At the DFT (PBEsol) level, N₄NbTi₂V (space group C2/m) (+0.8% biaxial strain in the (100) plane) shows a cell volume per atom of 9.5 Å^3/atom.
According to PET-OMat-S (machine-learned potential), AgAu₂Co (space group C2/m) has a cell volume per atom of 16.4 Å^3/atom.
At the DFT (PBE) level, Bi₂FeO₆Sc (space group R3) (+1% biaxial strain in the (0001) plane) shows a cell volume per atom of 13.8 Å^3/atom.
At the DFT-LDA level, Cr₃O₈Sn (space group C2/m) (+2.25% biaxial strain in the (001) plane) shows a cell volume per atom of 9.9 Å^3/atom.
In experiments on Na (Im-3m), the volume is 37.98 Å³/atom (78 K, diffraction). According to DFT (PBEsol), body-centered cubic Na has a cell volume per atom of 36.4 Å^3/atom.
At the DFT (PBEsol) level, FeSeTe (space group Pmn2₁) shows a cell volume per atom of 18.1 Å^3/atom.
At the r2SCAN meta-GGA level, BGa₂InN₄ (space group P3m1) shows a cell volume per atom of 11.0 Å^3/atom.
According to DFT (PBEsol), antiperovskite Cu₃NPd (-1.5% biaxial strain in the (110) plane) has a cell volume per atom of 11.1 Å^3/atom.